crystal & symmetry & expt. & functional & remark & result \\
\hline
BaC$_2$O$_4$·H$_2$O & C2/m & - & HSE06 hybrid DFT & - & theoretical E$_g$^dir 5.10 eV; theoretical band gap including spin-orbit coupling 4.92 eV; density 3.38 g/cm³; energy above the convex hull of competing phases 65 meV atom⁻¹ \\
K2NiF4-type Ca$_2$SiO$_4$ & I4/mmm & - & HSE06 hybrid DFT & - & theoretical E$_g$^dir 6.95 eV \\
As2Se3 & R-3m & As2Se3 (phase not stated): smallest direct gap = 2.2 eV (single crystal, optical absorption and photoconduction) & HSE06 hybrid DFT & - & theoretical E$_g$^dir 0.86 eV \\
α-BiB$_3$O$_6$ & - & density = 4.9 g/cm³ & r²SCANh & - & theoretical E$_g$^dir 5.80 eV; density 4.95 g/cm³; energy above the convex hull of competing phases 13 meV atom⁻¹ \\
CoIn$_{24}$Si$_{11}$S$_{36}$ & P1 & - & HSE06 hybrid DFT & - & theoretical E$_g$^dir 1.34 eV \\
RbClF & I4/mmm & - & HSE06 hybrid DFT & - & theoretical E$_g$^dir 4.66 eV \\
CdIn$_2$SnO$_6$ & R3 & - & r2SCAN meta-GGA & - & theoretical E$_g$^dir 1.67 eV \\
CdBeS$_2$ & I$\bar{4}$2d & - & HSE06 hybrid DFT & - & theoretical E$_g$^dir 3.52 eV; theoretical band gap including spin-orbit coupling 3.51 eV \\
Mg3CdTe4 & P-4m2 & Mg3CdTe4 (alloy, F-43m): band gap = 2.8 eV (film) & HSE06 hybrid DFT & - & theoretical E$_g$^dir 2.77 eV \\
YbRe3O12 & P63/m & - & HSE06 hybrid DFT & - & theoretical E$_g$^dir 4.51 eV \\
CuAlSeS & I2$_1$2$_1$2$_1$ & - & HSE06 hybrid DFT & - & theoretical E$_g$^dir 2.63 eV; theoretical band gap including spin-orbit coupling 2.61 eV \\
SrSnGeO$_5$ & C2/c & - & HSE06 hybrid DFT & - & theoretical E$_g$^dir 4.51 eV; theoretical band gap including spin-orbit coupling 4.44 eV \\
OsSbS & P2$_1$/c & band gap = 1.2 eV (thermal gap, from data above 700 K, resistivity vs temperature) & HSE06 hybrid DFT & - & theoretical E$_g$^dir 2.04 eV \\
YBO3 & Cmcm & - & HSE06 hybrid DFT & - & theoretical E$_g$^dir 7.12 eV \\
DyTiSbO$_6$ & P312 & - & HSE06 hybrid DFT & 4f levels left out & theoretical E$_g$^dir 4.76 eV; theoretical band gap including spin-orbit coupling 4.62 eV \\
α-Cd$_3$P$_2$ & - & band gap = 0.53 eV (300 K) & HSE06 hybrid DFT & - & theoretical E$_g$^dir 0.71 eV \\